[TASK] Ta6WMo (Cmmm, #65): density of states within about 0.4 eV of the Fermi level = 0.994 states/eV per atom
[MN15] Pb2NiF6 (P-3m1, #164): net moment = 0.2 μB/atom
[DFT-LDA] Y2ZrO2 (I4/mmm, #139): energy of formation = -2.2 eV/atom
[N12-SX] TlPbBr3 (I4/mcm, #140): calculated band gap = 2.7 eV
[HSE12s] CS2 (Cmce), at 4 GPa: calculated band gap = 3.2 eV
[HISS+SOC] Cd3Be2Se4Te (Imm2, #44): calculated band gap = 1.9 eV
[evGW0@r2SCAN] Bi6O8Se (R-3, #148), fixed Bi6O8S cell: onset of strong absorption (10 per μm) = 3.346 eV, reflectance at 589 nm = 21.23 %, refractive index at 589 nm = 2.709, extinction coefficient at 589 nm = 0.000, refractive index at 193 nm = 2.059, extinction coefficient at 193 nm = 1.706
[r2SCAN meta-GGA] Ge2S3Te, 2D form, +0.8% in-plane biaxial strain (remark: doubtful): energy relative to the unstrained cell = 1.267 meV/atom
[OFR2] V2Pd3 (I4/mmm, #139), uniaxial strain ε = +1.5% along [110]: density of states within about 0.2 eV of the Fermi level = 1.013 states/eV per atom
[r2SCAN meta-GGA] Ba6MgAg (I4/mmm, #139): bulk modulus = 11 GPa
[HSE06 hybrid DFT] CaSi2 (P4_2/mnm, #136): density of states within about 0.2 eV of the Fermi level = 0.177 states/eV per atom
[OFR2] NpAu2Si2 (I4/mmm, #139): calculated band gap = 0.0 eV
[PET-OMat-S (machine-learned potential)] FeRh2In3 (P4/mmm, #123) (remark: not the ground state): lowest optical phonon at the zone centre (negative if imaginary) = 73.02 cm⁻¹
[HSE06 hybrid DFT] Fe6C3N2 (R-3m, #166) (remark: doubtful: a missing or small moment may come from starting with too little spin, or none): density of states within about 0.4 eV of the Fermi level = 0.256 states/eV per atom
[DFT (PBEsol)] La2ZrScGa4 (P4/mmm, #123): calculated band gap = 0.0 eV
[rVV10] C8H4Cr2S8P2 (Cmce) (remark: without LO-TO splitting): top optical phonon = 2355 cm-1
[DFT (PBEsol)] Zn4GeSb3 (Pm-3m, #221) (remark: doubtful): density of states within about 0.2 eV of the Fermi level = 0.443 states/eV per atom
[rVV10] C4H2N4S4 (C2/c, #15), 1.5 GPa (remark: doubtful): hole mass (harmonic mean over directions) = 3.473 m_e
[optB88-vdW] BaSe2Mo2O11 (Cmc2_1, #36), biaxially strained by +2.25% in the (010) plane: energy relative to the unstrained cell = 5.373 meV/atom, mean in-plane stress, positive in tension = 2.452 GPa
[HSE06 hybrid DFT] Cr4ZrSe8 (P-3m1, #164), biaxially strained by +1.5% in the (0001) plane: calculated band gap = 0.0 eV
[PET-MAD-S 1.6 (machine-learned potential)] Ru2B3 (P6_3/mmc, #194), biaxially strained by -1% in the (11-20) plane: volume = 9 Å³/atom; vs lab value: unstrained Ru2B3 (P63/mmc): volume = 9.36 Å³/atom (diffraction)
[SevenNet-0 (machine-learned potential)] AuSeO3 (P21/m): energy of formation = -0.3 eV/atom
[DFT (PBEsol)] CGe11Si2 (R3m, #160): calculated band gap = 0.0 eV
[DFT (PBEsol)] double perovskite Ba2CdWO6 (Fm-3m, #225), 3 GPa: static permittivity = 37
[QSGW] LaF3 (P6_3/mmc, #194), uniaxial strain ε = +1% along [0001]: calculated band gap = 12.8 eV; vs lab value: unstrained LaF3 (P-3c1): band gap = 11.2 eV (at an unstated temperature)
[DFT (PBEsol)] B20 CoSi (P2_13, #198), biaxially strained by -3% in the (110) plane: energy relative to the unstrained cell = 29.08 meV/atom, mean in-plane stress, positive in tension = -15.19 GPa
[HSE06 hybrid DFT] AuSi4Sb2 (C2/m, #12), (001) biaxial strain, ε∥ = +2%, ε⊥ = 0: calculated band gap = 0.0 eV
[rSCAN] Sr2PtH4 (I4/mmm, #139): calculated smallest direct gap = 1.488 eV
[r2SCAN meta-GGA] Pt2Al (Pmma, #51), biaxially strained by -1% in the (100) plane: density of states within about 0.4 eV of the Fermi level = 0.232 states/eV per atom, energy relative to the unstrained cell = 3.644 meV/atom, mean in-plane stress, positive in tension = -4.019 GPa
[PET-MAD-S 1.6 (machine-learned potential)] CuAgB2Se4 (I-4, #82), (001) biaxial strain, ε∥ = +1.5%, ε⊥ = 0: energy relative to the unstrained cell = 4.519 meV/atom, mean in-plane stress, positive in tension = 2.573 GPa
[PBEsol+DMFT] MnSi (P213), on the lattice of WSi: largest lasting moment of a d shell in the paramagnet = 1.931 μB, largest instantaneous moment of a d shell = 2.652 μB, mass enhancement of the quasiparticles = 4.228
[r2SCAN meta-GGA] W3Mo3Ni2 (P4mm, #99), shear strain of +3% between the [001] and [110] directions: calculated band gap = 0.0 eV